Simulation summary

C1 Ge5 Si5 Sn1 (space group No. 8); PBEsol; lattice constant a: 12.71 Å; lattice constant b: 3.869 Å; cell length c: 10.93 Å; mass density: 4.331 g/cm^3; average nearest-neighbor distance: 2.254 Å; conventional unit-cell parameter β: 115.2 °
Br3 Cs1 Sc1 (space group No. 194); PBE (remark: doubtful: it includes the strain energy of another functional's geometry); formation energy: -1.76 eV atom⁻¹
Ge1 O6 Ti2 (space group No. 21); PBE+U; average volume per atom: 19.6 Å3/atom
Fe1 La2 O6 Sc1 (space group No. 148), under 5 GPa; r2SCAN (remark: doubtful: the run may have ended in a false, metastable or unconverged electronic or spin state); largest local magnetic moment (spin contribution): 2.724 Bohr magnetons
Nb2W2S5TeSe2 (space group Pm); r²SCAN+D3(BJ); average volume per atom: 20.4 Å3/atom
NiAs-type molybdenum mononitride (space group No. 194), ε_[0001] = +0.75%, uniaxial; SevenNet-l3i5 (machine-learned potential); average volume per atom: 10.2 Å3/atom; vs expt.: unstrained MoN (P63mc): volume 10.01 Å³/atom (diffraction)
I1 In2 Sb1 (space group No. 186), biaxially strained by +2% in the (0001) plane; PET-OMat-S+D3(BJ) (machine-learned potential); strain energy: 4.338 meV per atom; mean in-plane stress (negative in compression): 0.832 GPa
Ga4 Ta3 Zr3 (space group No. 38), biaxially strained by +1.6% in the (001) plane; PBE; near-Fermi-level density of states (DOS, window half-width ≈ 0.2 eV): 0.769 states/eV per atom; strain energy: 7.622 meV per atom; mean in-plane stress (negative in compression): 4.122 GPa
Ba2SrTi3O9 (space group P4/mmm); r2SCAN; lattice constant a: 3.970 Å; cell length c: 11.91 Å; mass density: 5.750 g/cm^3; average nearest-neighbor distance: 2.139 Å; shortest center-to-vertex distance in the O coordination polyhedron: 1.935 Å; first-shell O bond distance (max.): 2.013 Å
YGaAl2N4 (space group Pm); MACE-MPA-0 (machine-learned potential); polycrystalline shear modulus in the Voigt-Reuss-Hill approximation: 55.69 GPa; VRH-averaged elastic modulus E: 148.7 GPa
Ba2 O6 Sn1 Ti1 (space group No. 123), biaxially strained by +4.5% in the (001) plane; rigid-ion Morse (force field); strain energy: 37.71 meV per atom; mean in-plane stress (negative in compression): 9.263 GPa
Br1 I1 Nb1 O1, nanosheet, ε_biax = -0.75% in plane; LAK; E_vac − E_VBM: 5.86 eV
As1 Sb1 Se3 (space group No. 62); LDA; average volume per atom: 24.6 Å3/atom
Al2 N1 P1 (space group No. 156), biaxially strained by +0.75% in the (0001) plane; PBEsol; strain energy: 1.097 meV per atom; mean in-plane stress (negative in compression): 1.648 GPa
ThAsSe (space group P4/nmm); SevenNet-l3i5 (machine-learned potential); formation energy: -1.43 eV atom⁻¹
TaW6 (space group C2/m), -3.6% biaxial strain in the (001) plane, other dimensions held; r2SCAN (remark: doubtful); strain energy: 101.2 meV per atom